Q: What does HSE06@PBE give for the (10-10) surface plane of Cd3MgZn2O6 in P31m (slab thickness = 10.1 Å)?
A: The calculated smallest direct gap is 2.291 eV.

Q: What does MACE-MPA-0 (machine-learned potential) give for ordered LiTa0.5Nb0.5O3 in C2?
A: The volume is 12.6 Å³/atom.

Q: What does r2SCAN+rVV10 give for HfSn2SiO8 in C2?
A: The electron effective mass is 0.71 m_e.

Q: What does PBE0@PBE give for the (1 0 0) surface plane of InGaAlN3 in P21 (slab thickness = 9.8 Å)?
A: The ionization potential is 6.66 eV.

Task: estimate the PBE result for the (10-10) surface plane of NbC in P63/mmc (slab thickness = 21.6 Å).
Answer: density of states within about 0.2 eV of the Fermi level 0.479 states/eV per atom

Task: estimate the PBEsol result for Sr2PbBaHF7 in Pm.
Answer: energy of mixing from Sr3BaHF7 and Pb3BaHF7 in the Amm2 structure -12.55 meV/atom

Task: estimate the r²SCAN result for neutral interstitial Ta (Ta_i) in YLuTa2O8 in C2 (periodic cell with 24 atoms).
Answer: net spin moment of the cell 1 μB and largest spin moment on one atom 0.320 μB

Task: estimate the PBE result for neutral interstitial S (S_i) in B1 MgS (supercell of 32 atoms, under magnesium-rich conditions) (remark: doubtful: the cell, or its vacuum, may be too small for this result).
Answer: formation energy 5.43 eV

In experiments on WSSe (P3m1), the optical gap is 1.84 eV (film, 1 layer, photoluminescence band centre).
Task: estimate the r2SCAN+rVV10 result for a neutral S vacancy (V_S) (site 4 of 4) in WSSe in P3m1 (periodic cell with 36 atoms).
Answer: calculated widest gap near the Fermi level 0.456 eV and calculated gap between filled and empty levels 0.456 eV

Task: estimate the MEAM (force field) result for the (0 1 0) surface plane of CoFe in Cmme (slab thickness = 4.0 Å).
Answer: surface energy 2.22 J/m2

Task: estimate the WC result for the (110) surface of PbGe in F-43m (11.4 Å film).
Answer: calculated band gap 0.00 eV

Task: estimate the LDA result for Cr at the Fe position (Cr_Fe) in MnFePtNi in P4mm (substituted fraction x = 1/8).
Answer: substitution energy -0.06 eV

In experiments on NbN (phase not stated), the work function is 3.92 eV.
Q: What does PBE give for the (11-20) surface plane of anti-NiAs-type NbN (slab thickness = 5.9 Å)?
A: The work function is 3.53 eV.

Task: estimate the r²SCAN result for As at the Ge position (As_Ge) in ordered Sn0.25Si0.25Ge0.5 in I-42d (substituted fraction x = 1/16).
Answer: lattice constant a 5.873 Å, lattice constant c 11.50 Å, mean distance from the doped site to its 4 nearest neighbours 2.575 Å and change in volume per atom 0.688 %

Q: What does rev-vdW-DF2 give for a free-standing 2D crystal of CuPbO2 in P4mm (4L)?
A: The density of states within about 0.2 eV of the Fermi level is 0.280 states/eV per atom.

Q: What does vdW-DF-cx give for the (100) surface of LiAgSe in P21 (8.2 Å film)?
A: The calculated smallest direct gap is 1.905 eV.

Task: estimate the PBEsol result for a neutral Ti vacancy (V_Ti) (site 2 of 2) in ordered TiSi0.5Ge0.5 in Pmmm (periodic cell with 32 atoms).
Answer: density of states within about 0.4 eV of the Fermi level 0.667 states/eV per atom

Task: estimate the PBEsol result for Mo2Cr2CN3 in P3m1.
Answer: formation energy -0.55 eV/atom

Q: What does r²SCAN give for CuAlSnO4 in Imma (remark: doubtful)?
A: The density of states within about 0.4 eV of the Fermi level is 0.197 states/eV per atom and the spin polarisation near the Fermi level is -52.32 %.

Q: What does PBEsol give for the (0 0 1) surface plane of triclinic RuP4 (slab thickness = 18.6 Å)?
A: The surface energy is 1.71 J/m2.

Q: What does revPBE give for the (0 0 1) surface plane of fcc Co (slab thickness = 3.5 Å)?
A: The magnetic moment is 1.80 μB/atom.

Q: What does LDA give for As at the S position (As_S) (3-fold site) in a sheet of ordered Bi2S1.5Te1.5 (substituted fraction x = 1/6) (remark: doubtful)?
A: The work function is 5.87 eV.

Task: estimate the PBEsol0 result for N substituting for O in BaSrMgTeO6 in F-43m (8.33% N) (remark: doubtful).
Answer: calculated widest gap near the Fermi level 2.513 eV

Task: estimate the PBE result for O at the N position (O_N) (site 1 of 6) in InGa5N6 in P3m1 (substituted fraction x = 1/18).
Answer: calculated gap between filled and empty levels 0.000 eV

Task: estimate the PBE result for GaAlS3 in C2/m.
Answer: formation energy -0.83 eV/atom

Task: estimate the r²SCAN result for Cu at the Ni position (Cu_Ni) in CsNiCl3 in P63/mmc (16.7% Cu doping).
Answer: lattice constant a 7.217 Å, lattice constant c 5.948 Å, mean distance from the doped site to its 6 nearest neighbours 2.444 Å and change in volume per atom 0.437 %

Task: estimate the PW91 result for the (1 1 0) surface plane of ordered Zr0.5Ti0.5O2 in C2/m (slab thickness = 10.9 Å).
Answer: electron affinity 3.88 eV

Task: estimate the PET-MAD-S 1.6 (machine-learned potential) result for Y4AsPSe3 in P-6m2.
Answer: formation energy -1.66 eV/atom

Task: estimate the r2SCAN+D3(BJ) result for a free-standing 2D crystal of ZrSn2S6 in C2/m (1-layer).
Answer: calculated band gap 1.35 eV

Task: estimate the SevenNet-0 (machine-learned potential) result for a neutral Ga vacancy (site 1 of 8) in a sheet of Ga8Se5S3 (32-atom cell, from the pure elements).
Answer: formation energy 1.97 eV

Q: What does HSE06@PBE give for the (11-20) surface of Mg2AsI in R3m (8.9 Å film)?
A: The calculated band gap is 2.03 eV.

Q: What does PBEsol give for the (11-20) surface plane of ordered GeS0.2Se0.4Te0.4 in R3m (slab thickness = 6.0 Å)?
A: The mean distance to the nearest neighbour is 2.516 Å, the distance between the film's outermost nuclei is 4.085 Å and the shortest distance between two atoms is 2.217 Å.